| Compound | Symmetry | Case | Theory | Remark | Result | observed |
|---|---|---|---|---|---|---|
| orthorhombic Al4CoCuTi4 | Amm2, no. 38 | - | HSE06 | - | volume per atom 15 Å³ per atom | - |
| orthorhombic CrMgO4 | Cmcm, no. 63 | - | HSE06 | - | computed band gap 3.6 eV | - |
| triclinic Br4I2InRb2Sc | P-1, no. 2 | - | mTASK | doubtful | conduction-band effective mass 1.44 m_0 | - |
| tetragonal AsIn2N | P-4m2, no. 115 | -0.8% isotropic strain within the (001) plane | LDA | - | DOS near EF (about ±0.2 eV) 0.213 states/eV per atom; avg. Fermi velocity vF 3.075 10⁵ m/s; E(ε) − E(0) 0.930 meV atom⁻¹; mean biaxial stress (tension positive) -0.778 GPa | - |
| chalcopyrite InLiTe2 | I-42d, no. 122 | +1.6% isotropic strain within the (110) plane | r2SCAN+D3(BJ) | - | computed band gap 1.9 eV | unstrained InLiTe2 (tetragonal, I-42d): band gap 1.5 eV (direct) |
| trigonal In2NTi6 | P-3m1, no. 164 | in the Ti6Al2N lattice | HSE06 | - | computed band gap 0.0 eV | - |
| rhombohedral Br6CaIn2Pb | R3, no. 146 | - | SevenNet-0 (machine-learned potential) | - | volume per atom 38 Å³ per atom | - |
| cubic O4SiTi | F-43m, no. 216 | +1.5% isotropic strain within the (001) plane | PBE0 | - | computed lowest direct bandgap 6.627 eV | - |
| CsKH2Cl4 | I422 | - | r2SCANh | - | volume per atom 27 Å³ per atom | - |
| orthorhombic CuGeO3 | - | uniaxially strained by -1.5% along [010] | r2SCAN+D3(BJ) | not the ground state | volume per atom 12 Å³ per atom | unstrained CuGeO3 (Pmma): volume 11.95 Å³/atom (diffraction) |
| LaZr2NbO8 | I-4 | - | r2SCANh | - | computed band gap 4.9 eV | - |
| tetragonal BaGaN | P4/nmm, no. 129 | - | PBEsol | - | density 5.830 g/cm3; mean nearest-neighbour distance 2.166 Å; lattice constant a 3.944 Å; unit-cell edge length c 8.096 Å; average nearest-neighbor distance at the 5-coordinate Ba site 2.822 Å | - |
| TaCrMn | Imma | - | PET-OMat-S (machine-learned potential) | without LO-TO splitting | highest phonon wavenumber at q = 0 (without LO–TO splitting) 359 1/cm | - |
| Au4Pb4BiSb3 | P-43m | - | SCAN | doubtful: it includes the strain energy of another functional's geometry | mixing enthalpy with respect to F-43m AuPbSb and F-43m AuPbBi -1.134 meV atom⁻¹ | - |
| monoclinic ordered CdSiP1.5As0.5 | C2, no. 5 | - | PBEsol | doubtful | ⟨ε∞⟩ 11.63; orientationally averaged refractive index in the long-wavelength limit 3.411 | - |
| monoclinic MgPbS2 | C2/m, no. 12 | - | r2SCAN+rVV10 | doubtful | conduction-band effective mass 0.32 m_0 | - |
| tetragonal ordered Mg0.5Cd0.5S | P-4m2, no. 115 | -1.2% isotropic strain within the (001) plane | PBEsol | - | E(ε) − E(0) 1.089 meV atom⁻¹; mean biaxial stress (tension positive) -0.601 GPa | - |
| trigonal Pt3Si3Ti2Zr | P3m1, no. 156 | +2% isotropic strain within the (0001) plane | SCAN+rVV10 | - | E(ε) − E(0) 13.53 meV atom⁻¹; mean biaxial stress (tension positive) 6.224 GPa | - |
| monoclinic ordered FeAl1.5Ga0.5 | C2, no. 5 | +0.5% isotropic strain within the (001) plane | r2SCAN | without LO-TO splitting | highest phonon wavenumber at q = 0 (without LO–TO splitting) 491 1/cm | - |
| rhombohedral CdPb2S5Sn2 | R-3m, no. 166 | +1.5% isotropic strain within the (0001) plane | PBEsol | - | E(ε) − E(0) 2.908 meV atom⁻¹; mean biaxial stress (tension positive) 1.300 GPa | - |
| cubic LaPdPt4 | F-43m, no. 216 | - | r2SCAN | - | ΔEf -0.7 eV per atom | - |
| Rh3Pd3Zn3InGa2 | Cmm2 | - | r2SCAN+SOC | - | volume per atom 14 Å³ per atom | - |
| tetragonal AlPdRhZn | P4mm, no. 99 | - | PET-MAD-S 1.6 (machine-learned potential) | - | lowest zone-center optical phonon frequency (negative if imaginary) 119.0 1/cm | - |
| TiWS3Se | P3m1 | - | r2SCAN+D3(BJ) | - | volume per atom 19 Å³ per atom | - |